Computed values

formula  symmetry  theory  result  measured
MgSiO3  R32  PBEsol  lowest ω_opt(Γ) (< 0 if imaginary) 220.6 1/cm; mean high-frequency relative permittivity 3.263; average κL at room temperature 17.14 W m⁻¹ K⁻¹; κph(300 K) perpendicular to the c axis 15.35 W m⁻¹ K⁻¹; lattice thermal conductivity parallel to c (300 K) 20.73 W m⁻¹ K⁻¹; isotropic average of the lattice thermal conductivity tensor at room temperature in the absence of isotopic disorder 17.34 W m⁻¹ K⁻¹  MgSiO3 (Pbca): electronic permittivity 2.66 (along c, 60 K, polarised infrared reflectance); MgSiO3 (enstatite, Pbca): thermal conductivity 4.34 W/(m K) (293 K)
CaCdSi  P6₃/mmc  HISS  lowest ω_opt(Γ) (< 0 if imaginary) -60.59 1/cm  -
Zr₂As  I4/mmm  r2SCAN  lowest ω_opt(Γ) (< 0 if imaginary) 97.43 1/cm  -
CsRb3Se2  P-4m2  PET-OMat-S (machine-learned potential)  lowest ω_opt(Γ) (< 0 if imaginary) 38.26 1/cm  -